DFT results

| formula | space group | case | functional | remark | result | experimental value |
|---|---|---|---|---|---|---|
| orthorhombic Br1 Cl3 Cs2 Yb1 | Cmmm, #65 | - | MACE-MPA-0 (machine-learned potential) | - | bulk modulus B0 16 GPa | - |
| tetragonal Fe2 In1 Nb2 | P4/mbm, #127 | - | BEEF-vdW | - | enthalpy of formation 0.05 eV atom⁻¹ | - |
| monoclinic In1 Sb1 Se4 | C2/m, #12 | - | HSEsol | - | calculated band gap 0.00 eV | - |
| hexagonal Ni1 Te2 | P6₃/mmc, #194 | - | rVV10 | - | enthalpy of formation -0.06 eV atom⁻¹ | Ni1 Te2 (P-3m1): formation enthalpy -21 kcal/mol (298 K) |
| chalcopyrite CuAlS2 | I-42d | +0.5% biaxial strain in the (001) plane | DFT-HSE06 | - | V/N 18.6 Å^3/atom | unstrained CuAlS2 (I-42d): volume 18.38 Å³/atom (diffraction) |
| SrMgCr2O8 | I-4m2 | - | SCAN+rVV10 | - | enthalpy of formation -2.30 eV atom⁻¹ | - |
| hexagonal Cl2 Sr1 | P6₃/mmc, #194 | - | DSH | - | calculated smallest direct gap 6.400 eV | Cl2 Sr1 (Fm-3m): band gap 7.5 eV (Cl K and L2) |
| rhombohedral Al2 As1 P1 | R3̄m, #166 | cell parameters taken from Ga₂PAs | DFT-r2SCAN | - | c33 183.9 GPa; c44 37.15 GPa; Poisson's ratio (Hill) 0.278; aggregate compressional wave velocity VP 6.882 km/s; polycrystalline transverse sound velocity 3.814 km/s; Debye temperature (elastic) 453.6 K | - |
| trigonal Ga1 In5 P6 | P3m1, #156 | -2% isotropic strain within the (0001) plane | DFT-r2SCAN | - | lattice parameter a 4.030 Å; lattice constant c 20.54 Å; ρ_calc 4.770 g cm⁻³; mean nearest-neighbour distance 2.479 Å; minimum distance from P to its nearest neighbors 2.365 Å; distance from P to its farthest first-shell neighbor 2.562 Å | - |
| YGe2TaO8 | I-4m2 | +3% uniaxial strain along [001] | DFT (LDA) | - | calculated smallest direct gap 3.240 eV | - |
| Pd2Si | Fm-3m | - | DFT-PBEsol | - | enthalpy of formation -0.66 eV atom⁻¹ | Pd2Si (P-62m): formation enthalpy -0.828 eV/atom (298 K) |
| Z phase (NbCrN) | - | [110] axis strained uniaxially by +1% | MACE-MPA-0 (machine-learned potential) | - | strain energy 1.440 meV/atom; uniaxial tensile stress (negative in compression) 4.047 GPa | - |
| rhombohedral Hg1 Te5 Zn4 | R3m, #160 | +2% uniaxial deformation along [0001], cell otherwise fixed | DFT-PBEsol | - | strain energy 2.988 meV/atom; uniaxial tensile stress (negative in compression) 1.715 GPa | - |
| tetragonal Ba1 Fe1 La1 Mg2 | P4/mmm, #123 | +2% equibiaxial strain in (001), other strain components zero | DFT-HSE06 | - | density of states within about 0.2 eV of the Fermi energy 0.495 states/eV per atom | - |
| hexagonal Fe4 Ni1 Pt1 | P6/mmm, #191 | +1% isotropic strain within the (0001) plane | DFT-PBEsol | - | lattice parameter a 4.050 Å; lattice constant c 4.907 Å; ρ_calc 11.37 g cm⁻³; mean nearest-neighbour distance 2.377 Å; minimum distance from Pt to its nearest neighbors 2.454 Å; distance from Pt to its farthest first-shell neighbor 2.656 Å | - |
| cubic B6 Mn23 | Fm3̄m, #225 | under 1.5 GPa pressure | DFT-PBEsol | doubtful | V/N 9.5 Å^3/atom | - |
| tetragonal Ni1 Ru2 Ti1 | I4̄m2, #119 | - | SevenNet-0 (machine-learned potential) | - | lowest ω_opt(Γ) (< 0 if imaginary) 123.2 cm-1 | - |
| orthorhombic C2 Pb1 Si7 | Imm2, #44 | - | rMS-RPBEl | - | enthalpy of formation 0.36 eV atom⁻¹ | - |
| monoclinic Hf1 Si8 Ta2 Ti1 | P2, #3 | - | DFT-PBEsol | - | V/N 14.5 Å^3/atom | - |
| LuTl3 | Pm-3m | - | DFT (LDA) | - | calculated band gap 0.00 eV | - |
| orthorhombic Al2 Ni3 Y1 | Cmmm, #65 | - | DFT-r2SCAN | - | V/N 14.7 Å^3/atom | - |
| rhombohedral C1 N1 Ta1 Zr1 | R3̄m, #166 | - | DFT-r2SCAN | - | density of states within about 0.2 eV of the Fermi energy 0.280 states/eV per atom | - |
| tetragonal Al2 Fe2 Ni1 Rh1 Ti2 | P4̄m2, #115 | - | DFT-r2SCAN | doubtful | density of states within about 0.2 eV of the Fermi energy 0.430 states/eV per atom | - |
| rhombohedral Al2 As1 Ga4 N3 P2 | R3, #146 | +2.4% isotropic strain within the (0001) plane | BLYP | - | calculated band gap 0.00 eV | - |